First-principles data

Crystal & Symmetry & expt. & Theory & Remark & Result \\
\hline
Se (selenium) & No. 12 & - & PBE+D3 & doubtful & density of states within about 0.2 eV of the Fermi level 0.251 states/eV per atom \\
Au (gold) & - & volume = 16.88 Å³/atom (293 K, diffraction) & PET-OMAD-S (machine-learned potential) & - & volume 16.9 Å³/atom \\